Calculated properties

## AgLiMnS2 in I-4m2, No. 119
DFT (PBEsol) results
remark: not the ground state
mean atomic volume: 16.9 A^3/atom

## ZrSSe in P3m1, No. 156, [11-20] axis strained by +2.4%, remaining dimensions unchanged
optB88-vdW results
strain energy E_s: 5.194 meV per atom
uniaxial stress (tension positive): 2.792 GPa

## wurtzite cadmium sulfide
TPSS results
computed lowest direct bandgap: 1.409 eV
experiment: band gap 2.42 eV (hexagonal)

## WMoP2I2 in P-6m2, No. 187
rev-vdW-DF2 results
D(E) averaged from about 0.2 eV below to about 0.2 eV above E_F: 0.671 states/eV per atom

## AlB5N6 in P-62m, No. 189, under an applied pressure of 1.5 GPa
PBE+D3(BJ) results
mean atomic volume: 9.1 A^3/atom

## SnPt2Te6 in P-3m1, -2.4% uniaxial strain along [0001]
PBE+D3(BJ) results
mean atomic volume: 25.7 A^3/atom

## β-Li2SO4 in P21/c, -3% uniaxial strain along [010]
SevenNet-l3i5 (machine-learned potential) results
mean atomic volume: 12.2 A^3/atom
experiment: unstrained Li2SO4 (P21/c): volume 11.70 Å³/atom (diffraction)

## ZrTiGe2 in R-3m, No. 166, [0001] axis strained by +1.6%, remaining dimensions unchanged
rev-vdW-DF2 results
remark: doubtful
average v_F: 3.727 10⁵ m/s

## MnFe2CuGe2 in P3m1, No. 156
MACE-MPA-0 (machine-learned potential) results
mean atomic volume: 12.8 A^3/atom

## Li2AgSb in Fm-3m
RPBE results
D(E) averaged from about 0.2 eV below to about 0.2 eV above E_F: 0.291 states/eV per atom
average v_F: 5.893 10⁵ m/s

## arsenic triiodide in P-31m, No. 162
DFT-LDA results
K_0: 14 GPa

## Pb2NbSnSe6 in P4/mmm, No. 123
MACE-MPA-0 (machine-learned potential) results
remark: without LO-TO splitting
maximum zone-center phonon frequency (no LO-TO splitting): 256 cm^-1

## H2HgSnO4 in Pmc21, No. 26, +1% biaxial strain parallel to (001)
DFT (PBEsol) results
strain energy E_s: 0.934 meV per atom
average in-plane stress (tensile positive): 1.591 GPa

## Mg3Zn5O8 in Pm, No. 6, +2% biaxial strain parallel to (001)
HSE06@PBE results
computed lowest direct bandgap: 3.176 eV

## LuSi2NbO8 in I-4m2, No. 119
DFT-LDA results
ΔE_f: -3.25 eV/atom

## Sc5AlIn2N8 in P2, No. 3, -2.25% biaxial strain parallel to (001)
mBJ results
remark: doubtful
electron effective mass: 0.57 m₀